Calculated properties

Calculations on As2BaBe2 (I4/mmm) with HSE yield a calculated bandgap energy of 0.7 eV. Calculations on CuF6Sn (P-1) (uniaxial strain ∥ [010]: -3%) with r²SCAN yield a net magnetic moment μ of 0.1 μB/atom. With GGA-PBEsol, we obtain for Ge8PbSi3 (P3m1) a formation energy per atom of 0.1 eV/atom. With HSE, we obtain for IrSn2 (I4/mcm) (in the CoSn2 lattice) a calculated bandgap energy of 0.0 eV. Experimentally, unstrained IrSn2 (Fm-3m) has a band gap of 0 eV (a metal, no gap). Calculations on S5SbScSn2 (R3m) with rVV10 (remark: doubtful: the gap is so narrow that the bands may be crossed or inverted) yield a calculated direct band gap of 0.024 eV. Calculations on Ti2Cr (Cmcm) (+2.4% uniaxial strain along [010], other dimensions held) with LDA yield an electronic density of states near the Fermi level (within about 0.2 eV) of 1.519 states/eV per atom. With optB86b-vdW, we obtain for tellurium (Te) (Fmmm) an electronic density of states near the Fermi level (within about 0.4 eV) of 0.701 states/eV per atom. With PBEsol+DMFT, we obtain for ZrNi2Si2 (I4/mmm) a maximum long-time d-shell magnetic moment in the paramagnetic phase of 0.054 Bohr magnetons, a largest instantaneous d-shell magnetic moment of 0.966 Bohr magnetons and a mass enhancement m*/m of 1.143. Calculations on AlLi2S3SeY (Pm) (in the Li2YScSeS3 lattice) with GW (G₀W₀@r2SCAN) yield a calculated direct band gap of 3.055 eV. Calculations on CaPtP (P-6m2) with MS2 (remark: doubtful: it includes the strain energy of another functional's geometry) yield a formation energy per atom of -1.0 eV/atom. Calculations on Ti2GeO (R3m) with HSE12 yield an electronic density of states near the Fermi level (within about 0.2 eV) of 0.373 states/eV per atom and an average Fermi velocity of 3.993 10⁵ m/s. Calculations on yttrium vanadate (YVO4) (Cmcm) with SG4 yield an atomic volume of 15 Å^3/atom. Experiment gives YVO4 (I41/amd) a volume of 13.28 Å³/atom (diffraction). With GGA-PBEsol, we obtain for Cd3Mn3S2Se4 (P-3m1) (remark: not the ground state) an atomic volume of 19 Å^3/atom. Calculations on tantalum monoboride (TaB) (Cmcm) (uniaxial strain ∥ [001]: +1.5%) with HSE yield an atomic volume of 11 Å^3/atom. In experiments on unstrained TaB (Cmcm), the volume is 11.21 Å³/atom (diffraction). With HSE, we obtain for AlAs4GaIn2 (Pm) an average distance from In to its 4 nearest neighbors of 2.606 Å and an average distance from Ga to its 4 nearest neighbors of 2.508 Å. With HISS, we obtain for CaHInSi (P3m1) (in the CaInGeH lattice) a lowest optical phonon frequency at Γ (imaginary shown as negative) of 114.3 cm⁻¹.